Calculated properties

Formula & Symmetry & System & Functional & Remark & V/N [Å³ per atom] & experimental value \\
\hline
rock salt InTe & - & - & PBE & - & 31 & volume 29.22 Å³/atom (diffraction) \\
WS3 & Imma & - & PBEsol & - & 19 & - \\
tetragonal CdZnO$_2$ & P$\bar{4}$m2 & - & r2SCAN & - & 14 & - \\
rhombohedral AgNa$_3$O$_2$ & R$\bar{3}$m & - & PBE+U+D3(BJ) & - & 19 & AgNa3O2 (Ibam): volume 14.74 Å³/atom (diffraction) \\
α-Ga2O3 & R-3c & +0.5% biaxial strain in the (0001) plane & GFN1-xTB (tight binding) & - & 10 & unstrained Ga2O3 (C2/m): volume 10.44 Å³/atom (273 K, diffraction) \\
trigonal GeSSe & P3m1 & - & r²SCAN+D3(BJ) & - & 21 & - \\
RuNiAl2 & P4/mmm & +1.5% biaxial strain in the (001) plane & PBEsol & - & 13 & - \\
Mo2S3Se & Pmm2 & - & PET-OMat-S+D3(BJ) (machine-learned potential) & - & 18 & - \\
2H-WSSe & - & - & GFN1-xTB (tight binding) & - & 18 & - \\
monoclinic InGa$_2$Al$_3$N$_6$ & Cm & - & r2SCAN & - & 12 & - \\
monoclinic Pt$_2$S$_2$SeTe & Cm & -1% axial strain in the [100] direction & PET-OMat-S (machine-learned potential) & doubtful: it relaxed to a cell whose proportions differ from the given one's by over 8% & 22 & - \\
LaFe3Si2 & P6/mmm & - & MACE-MPA-0 (machine-learned potential) & - & 15 & - \\